Computed values

Calculations on As1 Au1 O4 (C2/c) with r2SCAN meta-GGA yield a static dielectric constant of 5.9.
Calculations on Ag1 Cr1 S2 (R3m) with r²SCAN and PBEsol+U yield a static dielectric constant of 19.0.
With r2SCAN meta-GGA, we obtain for calcite-type MgCO3 a static dielectric constant of 6.5. Measurements on MgCO3 (R-3c) find a static permittivity of 8.1 (298 K).
Calculations on Na2MgSiO4 (Pc) with r2SCAN meta-GGA yield a static dielectric constant of 5.3.
Calculations on Ba2 Cd2 Cu2 S5 (C2/m) with r2SCAN meta-GGA yield a static dielectric constant of 14.6.
With r2SCAN meta-GGA, we obtain for perovskite KMgF3 (Pm-3m) a static dielectric constant of 6.2. Experimentally, KMgF3 (Pm-3m) has a static permittivity of 5.39 (single crystal, infrared reflectivity at room temperature).
Calculations on Cs1 Nd1 Te3 Zn1 (Cmcm) with r²SCAN and r²SCAN+rVV10 yield a static dielectric constant of 12.1.
With r²SCAN and r²SCAN+rVV10, we obtain for Bi1 I3 (P-31m) a static dielectric constant of 13.4. Experiment gives Bi1 I3 (rhombohedral, R-3) a static permittivity of 8.6 (along c).
With r²SCAN+U and HSE06, we obtain for Cl2 Fe2 O4 Sr3 (I4/mmm) a static dielectric constant of 12.5.
With r²SCAN+U and HSE06, we obtain for InGeWO6 (P42nm) a static dielectric constant of 22.1.
With r²SCAN and r²SCAN+rVV10, we obtain for Cl3 Y2 (C2/m) a static dielectric constant of 9.8.
Calculations on La4 O4 S3 (Amm2) with r2SCAN meta-GGA yield a static dielectric constant of 17.9.